Simulation summary

rock-salt HfN [Fm-3m] (at 8 GPa) was studied in CHGNet 0.3.0 (machine-learned potential) (remark: without LO-TO splitting), where its highest optical phonon frequency at Γ equals 262 cm-1. GaIn₃O₆ [R3] was studied in PET-OMAD-S (machine-learned potential), where its V/N equals 12 Å³/atom. calcite-type magnesium carbonate (+2.4% uniaxial deformation along [11-20]) was studied in PBE+D3, where its V/N equals 10 Å³/atom. When unstrained MgCO3 (R-3c) is measured, the volume is 9.31 Å³/atom (297 K, diffraction). Hf₃CN₂ [P-3m1] ((0001) biaxial strain, ε = -0.8%) was studied in DFT-PBE, where its V/N equals 12 Å³/atom. Within DFT (LDA), Sn₂Ag₂Ni₃Pd [Pm] is found to have a density of electronic states g(E) within roughly 0.2 eV on either side of the Fermi level of 0.600 states/eV per atom. Within DFT-PBE, TiGeSi₄N₈ [Pm] is found to have a conduction-band effective mass of 1.43 mₑ. Within DFT-PBEsol, AlVO4 [P-421m] is found to have a reciprocal of the direction-averaged inverse hole effective mass of 2.675 mₑ. AlB₅N₆ [R32] (+1.6% uniaxial deformation along [11-20]) was studied in PBE+D3(BJ), where its computed band gap equals 3.7 eV. SiTiN [Pmn2₁] was studied in DFT-PBEsol, where its V/N equals 12 Å³/atom. Ge₁₅Si [Pm] (-1.5% uniaxial deformation along [010]) was studied in MACE-MPA-0 (machine-learned potential), where its V/N equals 23 Å³/atom. LaNiRhGe2 [P4/nmm] was studied in DFT-PBE, where its largest local spin magnetic moment μ_spin equals 0.000 μB. Within PET-OMat-S (machine-learned potential), Ir₂Sr₃S₇ [C2/m] is found to have a bulk modulus K of 62 GPa. Within DFT-PBEsol, HfZr₃O₈ [R-3m] (pressure: 5 GPa) is found to have a cell length a of 3.553 Å, a unit-cell parameter c of 34.81 Å, a volumetric mass density of 7.596 g/cm3, a mean nearest-neighbour (NN) spacing of 2.170 Å, a d_min(Zr–first shell) of 2.177 Å and a maximum first-shell bond length around zirconium of 2.186 Å. RuSi₂ [Fm-3m] (keeping the CoSi₂ lattice) was studied in LAK, where its density of electronic states g(E) within roughly 0.2 eV on either side of the Fermi level equals 0.557 states/eV per atom and its mean Fermi speed equals 6.873 10⁵ m/s. Within PET-OMat-S (machine-learned potential), Li₂Br₃ [R-3c] is found to have a V/N of 24 Å³/atom. Within DFT-PBEsol, Sm2CuS4 [I4/mmm] is found to have a V/N of 20 Å³/atom. AlAgOSe [Pmm2] (pressure: 1 GPa) was studied in PBE+D3(BJ), where its cell length a equals 2.893 Å, its lattice constant b equals 5.135 Å, its unit-cell parameter c equals 6.150 Å, its volumetric mass density equals 4.178 g/cm3, its mean nearest-neighbour (NN) spacing equals 2.160 Å and its d_min(Ag–first shell) equals 2.604 Å. Within DFT-PBEsol, IrPdSi [P-62m] (remark: doubtful: it includes the strain energy of another functional's geometry) is found to have a formation energy per atom of -0.6 eV/atom. Within EAM (force field), L10 PtPd is found to have a wavenumber of the lowest-lying optical phonon at the Brillouin zone centre (negative if imaginary) of 122.4 cm-1. Within DFT-PBEsol, fcc platinum is found to have a density of electronic states g(E) within roughly 0.2 eV on either side of the Fermi level of 1.779 states/eV per atom, a mean Fermi speed of 4.308 10⁵ m/s, a Voigt–Reuss–Hill shear modulus of 67.49 GPa, a Young's modulus E in the Hill approximation of 187.9 GPa, a c11 of 359.7 GPa and a c12 of 255.0 GPa. Measurements on it find a shear modulus of 61 GPa (fcc, commercial purity), a Young's modulus of 168 GPa (isotropic), a C11 of 347 GPa (fcc) and a C12 of 250.7 GPa (fcc, 298 K). Ga2TeS [R-3m] (-1% biaxial strain in the (10-10) plane) was studied in DFT (LDA), where its density of electronic states g(E) within roughly 0.2 eV on either side of the Fermi level equals 0.386 states/eV per atom, its mean Fermi speed equals 8.487 10⁵ m/s, its strain energy per atom equals 1.330 meV per atom and its mean in-plane normal stress in the tension-positive convention equals -1.052 GPa. Within HSE06@PBE, Al₂GaInN₄ [P1] is found to have a computed band gap of 2.9 eV. BiNb [I4₁md] ((001) biaxial strain, ε = +1.6%) was studied in DFT (LDA), where its wavenumber of the lowest-lying optical phonon at the Brillouin zone centre (negative if imaginary) equals 85.40 cm-1. Zn₂MgO₃ [C2/m] ((001) biaxial strain, ε = +0.75%) was studied in DFT-PBEsol (remark: doubtful), where its reciprocal of the direction-averaged inverse hole effective mass equals 1.674 mₑ.